Simulation summary

When tetragonal Ga5PAs4 (space group I-4m2) is calculated with GFN1-xTB (tight binding), the bulk modulus is 58 GPa. When monoclinic Li2AgBr3 (space group C2/m) is calculated with HSE06@PBE, the theoretical VBM–CBM gap is 3.88 eV. When cubic BaTiO3 (space group Pm-3m) (-1.5% biaxial strain in the (110) plane) is calculated with DFT-PBE, the elastic strain energy is 6.667 meV atom⁻¹ and the average of the two in-plane principal stresses (tension taken as positive) is -5.639 GPa. When HfTaSi2O8 (space group C2/m) is calculated with PBE+D3(BJ) (remark: doubtful), the electronic density of states near the Fermi level (within about 0.4 eV) is 0.088 states/eV per atom. We ran DFT-PBE on orthorhombic Pt3In3Sn2 (space group Pmm2) (biaxially strained by -0.5% in the (100) plane) (remark: doubtful: the k-mesh, or the interpolation on it, may be too coarse) and found that its elastic strain energy is 0.494 meV atom⁻¹ and its average of the two in-plane principal stresses (tension taken as positive) is -0.389 GPa. When monoclinic HgCd3S3Te (space group Cm) is calculated with SevenNet-l3i5 (machine-learned potential), the minimum optical phonon frequency ω_min at the Γ point (imaginary modes negative) is 24.68 1/cm. When MnZn5O6 (space group P3m1) (+3% uniaxial strain along [11-20]) is calculated with rigid-ion Morse (force field), the atomic volume is 12.0 Å³/atom. When a freestanding sheet of SnSSe (in-plane uniaxial ε = -0.75%, ⊥ shortest lattice translation) is calculated with vdW-DF2 (remark: doubtful), the electron affinity is 6.16 eV. When monoclinic TaW3Ag (space group Cm) (pressurized to 7.5 GPa) is calculated with DFT-PBEsol, the atomic volume is 15.8 Å³/atom. We ran DFT (LDA) on monoclinic VSnSe4 (space group P2/m) (-1.5% [010] uniaxial strain) and found that its electronic density of states near the Fermi level (within about 0.4 eV) is 0.598 states/eV per atom and its maximum site-projected spin moment is 0.832 μB. We ran PET-OMat-S (machine-learned potential) on tetragonal LiInTe2 (space group I-42d) (lattice fixed to that of LiGaTe2) and found that its bulk modulus is 36 GPa. When B20 CoSi (space group P213) (+2% uniaxial strain along [001]) is calculated with DFT-PBE, the atomic volume is 11.0 Å³/atom. When cubic Cr3CuZn4 (space group Im-3m) is calculated with DFT-PBE, the D_calc is 7.066 g cm⁻³, the mean distance to the closest neighbouring atom is 2.638 angstrom, the lattice constant a is 6.092 angstrom and the avg. NN distance at the Cr site (8 neighbors) is 2.638 angstrom. When VTaO4 (space group Cmc21) is calculated with DFT-PBE (remark: doubtful), the hole effective mass (harmonic mean over directions) is 3.082 m_e. We ran DFT-PBE on Sn2GeSi (space group Cm) (-0.8% uniaxial strain along [100]) and found that its lattice constant a is 22.24 angstrom, its lattice constant b is 4.334 angstrom, its lattice constant c is 7.119 angstrom, its D_calc is 4.911 g cm⁻³, its mean distance to the closest neighbouring atom is 2.549 angstrom and its minimum first-shell distance around Si is 2.357 angstrom. We ran DFT-PBE on zinc-blende TaC (remark: without LO-TO splitting) and found that its highest phonon wavenumber at q = 0 (without LO–TO splitting) is 622 1/cm. We ran HSE06@PBE on NaMgHBr2 (space group Pmmm) (at 1.5 GPa) and found that its theoretical smallest valence-to-conduction band gap at the same k-point is 5.202 eV. Measurements on AgGaSSe (alloy, I-42d) find a band gap of 2.33 eV (nanostructure, UV-vis absorption edge extrapolation). We ran PBEsol0 on monoclinic AgGaSSe (space group Cc) and found that its theoretical VBM–CBM gap is 2.34 eV. We ran DFT-r2SCAN on orthorhombic Ge3Si11 (space group Imm2) (+1.5% [100] uniaxial strain) and found that its m_e* is 0.29 m_e. When a freestanding sheet of GaTe is calculated with DFT-PBEsol, the minimum optical phonon frequency ω_min at the Γ point (imaginary modes negative) is 43.67 1/cm. When cubic NiAl2 (space group Fm-3m) (lattice fixed to that of RhAl2) is calculated with MACE-MPA-0 (machine-learned potential) (remark: without LO-TO splitting), the highest phonon wavenumber at q = 0 (without LO–TO splitting) is 249 1/cm. We ran DFT-PBE on cubic Rb3NaMg4F12 (space group Im-3m) (biaxially strained by +1.5% in the (111) plane) (remark: doubtful) and found that its hole effective mass (harmonic mean over directions) is 2.744 m_e. When a freestanding sheet of InGaSSe is calculated with BLYP (remark: doubtful), the electron affinity is 4.54 eV. When tetragonal W3MoO12 (space group I4mm) (-0.8% [001] uniaxial strain) is calculated with DFT-PBEsol (remark: doubtful), the hole effective mass (harmonic mean over directions) is 1.654 m_e. We ran TPSS on hexagonal NiSi (space group P63/mmc) (initially wurtzite) (remark: doubtful: it includes the strain energy of another functional's geometry) and found that its total-energy difference E − E_P213 is 518.6 meV atom⁻¹. Measurements on unstrained SnO2 (P42/mnm) find a volume of 11.91 Å³/atom (diffraction). We ran rigid-ion Morse (force field) on tetragonal rutile SnO2 (biaxially strained by +1.2% in the (001) plane) and found that its atomic volume is 12.2 Å³/atom. We ran vdW-DF-cx on rhombohedral Fe2CuNi (space group R-3m) and found that its net magnetization is 1.36 μ_B/atom. As measured, CuO (C2/c) has a volume of 10.11 Å³/atom (diffraction). When CuO (space group P63/mmc) is calculated with DFT (LDA) (remark: doubtful: it relaxed to a cell whose proportions differ from the given one's by over 8%), the atomic volume is 11.1 Å³/atom. When orthorhombic ScFeSi3 (space group Cmmm) is calculated with DFT-PBE, the lattice constant a is 3.862 angstrom, the lattice constant b is 20.86 angstrom and the lattice constant c is 3.855 angstrom. When ScInAl2O6 (space group R3) is calculated with MACE-MPA-0 (machine-learned potential), the Voigt–Reuss–Hill shear modulus is 90.41 GPa, the VRH Young's modulus is 234.0 GPa, the single-crystal elastic constant C11 is 328.5 GPa, the single-crystal elastic constant C12 is 141.3 GPa, the single-crystal elastic constant C13 is 110.3 GPa and the single-crystal elastic constant C33 is 325.9 GPa. When rhombohedral Pd4Al3Ge (space group R3) is calculated with DFT-r2SCAN, the heat of formation is -0.79 eV/atom. When Pb4SSe2Te (space group C2/m) (-1% uniaxial strain along [010]) is calculated with LDA (VWN) (remark: doubtful: the gap is so narrow that the bands may be inverted), the m_e* is 0.11 m_e.